Au2Ga (Cmc21): calculated and measured properties

### Volume
| source | value | notes |
|---|---|---|
| DFT-PBEsol | 16.76 Å³/atom | calculated |
| DFT-r2SCAN | 17.19 Å³/atom | calculated |
| expt. | 16.81 Å³/atom | diffraction |